Computed values

When InN2Sc (Pmn2_1) is calculated with LDA, the volume per atom is 14.5 Å³ per atom.
When B2 FeCo (Pm-3m) is calculated with PBEsol, the volume per atom is 11.0 Å³ per atom. When it is measured, the volume is 11.66 Å³/atom (diffraction).
When Cd2Si2Y (P-3m1) is calculated with PBEsol, the volume per atom is 21.6 Å³ per atom.
When Ca3La3Sn2 (Pmmm) is calculated with PET-MAD-S 1.6 (machine-learned potential), the volume per atom is 31.8 Å³ per atom.
When Cu5W (P6_322) (external pressure of 3 GPa) is calculated with r2SCAN, the volume per atom is 12.2 Å³ per atom.
We ran PBEsol on AgN2Ti2 (P4mm) (external pressure of 10 GPa) and found that its volume per atom is 13.7 Å³ per atom.
When WAg (Cmmm) is calculated with TPSS, the volume per atom is 16.5 Å³ per atom.
We ran PET-OMat-S (machine-learned potential) on HfSi6Ta2 (C222) (biaxial ε_∥ = +2.4%, (010) plane) and found that its volume per atom is 15.7 Å³ per atom.
We ran PET-MAD-S 1.6+D3(BJ) (machine-learned potential) on CdZnSeTe (Pm) (-1% biaxial strain in the (001) plane) and found that its volume per atom is 27.7 Å³ per atom.
When CoNi2Pd (R3m) is calculated with EAM (force field), the volume per atom is 12.2 Å³ per atom.
We ran PET-OMat-S (machine-learned potential) on NaGeN (P63mc) and found that its volume per atom is 14.7 Å³ per atom.
We ran PET-OMat-S (machine-learned potential) on RuW7 (P-4m2) and found that its volume per atom is 16.2 Å³ per atom.